Calculated properties

Formula; Space group; System; Method; Remark; Result; expt.
TiNb2Pt4Al; R-3m, rhombohedral; in the TiNb2Ru4Al lattice; MS-PBEl; -; DOS near EF (about ±0.2 eV) 0.707 states/eV per atom; -
MnCoPt6; P4mm; -; HSE06; -; "DOS near EF (about ±0.4 eV) 0.516 states/eV per atom; maximum local spin moment 4.309 μB"; -
RbCrVCl6; P-31c, trigonal; -; r2SCAN; -; "theoretical density 2.636 g/cm³; mean nearest-neighbour (NN) spacing 2.486 Å; a-axis length 6.271 Å; lattice parameter c 14.84 Å"; -
TaNbZr2Ti4As4; Amm2, orthorhombic; -; PBEsol; -; ΔHf -0.85 eV per atom; -
Ge2Bi2S5; P-3m1, trigonal; biaxially strained by +2.4% in the (0001) plane; rev-vdW-DF2; -; "strong-absorption edge at α = 10 × 10⁴ cm⁻¹ 1.414 eV; spectral reflectance at 589 nm 54.76 %; refractive index at 589 nm 5.903; k at 589 nm 2.132; refractive index at 193 nm 0.819; k at 193 nm 1.446"; -
scheelite-type potassium pertechnetate; -; biaxially strained by -0.8% in the (001) plane; PET-OMat-S (machine-learned potential); -; mean atomic volume 17.9 Å³ per atom; unstrained KTcO4 (I41/a): volume 16.99 Å³/atom (diffraction)
TiFe2B4; Immm, orthorhombic; -; MACE-MPA-0 (machine-learned potential); -; "shear modulus (VRH average) 191.1 GPa; Hill-averaged Young's modulus 460.6 GPa; ν_VRH 0.205; longitudinal wave velocity of the polycrystalline aggregate 9.325 km/s; S-wave velocity of the polycrystalline material 5.681 km/s; θD from elastic constants 929.3 K"; -
Hg4SrAs2; R-3m; -1.6% uniaxial strain along [11-20]; PBEsol; -; mean atomic volume 24.4 Å³ per atom; -
BaAg2Pd; Cmcm; -; r2SCAN; -; maximum first-shell bond length around palladium 3.331 Å; -
MgLa2VO6; R-3, rhombohedral; -; PBEsol; -; total magnetic moment per atom 0.10 μB per atom; -
MnLi2SiTe4; I-42m, tetragonal; -; PET-OMat-S (machine-learned potential); without LO-TO splitting; highest optical phonon frequency at Γ 352 cm^-1; -
NbB3; R-3m, rhombohedral; -; TM; -; ΔHf -0.54 eV per atom; -
Hf5Mn4Co; P4/mmm, tetragonal; in the Hf5Ru4Co lattice; LDA; -; total magnetic moment per atom 0.24 μB per atom; -
Zr3Sb; I-4; -; PET-OMat-S (machine-learned potential); -; mean atomic volume 23.2 Å³ per atom; -
β-tetrathiafulvalene (C6H4S4); -; external pressure of 4 GPa; DD-r2SCANH; -; theoretical minimum direct energy gap 2.790 eV; -
C15H7Cl2N4O2; P21/c, monoclinic; -; PET-MAD-S 1.6+D3(BJ) (machine-learned potential); -; mean atomic volume 11.8 Å³ per atom; volume 11.85 Å³/atom (293 K, diffraction)
CdSiF6; R-3, rhombohedral; -; r2SCAN; -; ΔHf -3.08 eV per atom; -
IrNi3Cu6Al2; P3m1, trigonal; -; BEEF-vdW; -; ΔHf -0.12 eV per atom; -
PbB2ZrO6; R-3, rhombohedral; external pressure of 8 GPa; HSE06+BSE; -; "Eb^exc of the direct-exciton ground state 0.577 eV; lowest bright exciton energy 4.867 eV; RI at 589 nm (incl. excitons) 2.167"; -
CsAu; Pm-3m; -; PBEsol; -; mean atomic volume 36.2 Å³ per atom; volume 38.71 Å³/atom (diffraction)
Sb2O3 (antimony trioxide); P63mc, hexagonal; -; HSE06; -; theoretical energy band gap 1.62 eV; Sb2O3 (senarmontite, Fd-3m): band gap 4.2 eV
Cl (chlorine); Cmce, orthorhombic; -; GLLB-SC; -; electron effective mass m* 2.80 mₑ; -
Ni2AgS4; P2/m, monoclinic; biaxially strained by -2.4% in the (001) plane; rMS-RPBEl; -; DOS near EF (about ±0.4 eV) 0.343 states/eV per atom; -
PbTl2Se2O8; R-3m; -; SevenNet-0 (machine-learned potential); -; ΔHf -0.93 eV per atom; -
MgPbS2; Pmc21, orthorhombic; -; DD-RSH-CAM; -; theoretical minimum direct energy gap 3.509 eV; -
B2 magnesium oxide; -; external pressure of 8 GPa; WC; -; electron effective mass m* 0.29 mₑ; -
Na2HgSiSSe3; Cm, monoclinic; -; PBEsol; -; mean atomic volume 24.7 Å³ per atom; -
Si2H6Zn; P21/c, monoclinic; -; LDA; -; hole eff. mass (directional harmonic avg.) 1.297 mₑ; -
Sr3Cu2Fe2O5Se2; I4/mmm, tetragonal; -; r2SCAN; -; "DOS near EF (about ±0.4 eV) 0.245 states/eV per atom; spin polarization near the Fermi level -42.32 %; maximum local spin moment 3.935 μB"; ordered moment 3.6 μB (for Fe, 2 K, neutron powder diffraction)
LaCo; P63/mmc; -0.5% biaxial strain in the (0001) plane; r2SCAN; -; "DOS near EF (about ±0.2 eV) 0.588 states/eV per atom; mean carrier speed at the Fermi energy 4.433 10⁵ m/s; spin polarization near the Fermi level 16.67 %; maximum local spin moment 1.185 μB"; -
double perovskite NaLa2TaO6; -; shear strain of +4.5% between the [010] and [001] directions; HSE06; -; "mean nearest-neighbour (NN) spacing 2.095 Å; shortest O–neighbor distance in the first coordination shell 1.971 Å; maximum first-shell bond length around oxygen 2.001 Å"; -
La4PS7; P-4m2, tetragonal; -; SevenNet-0 (machine-learned potential); -; ΔHf -1.70 eV per atom; -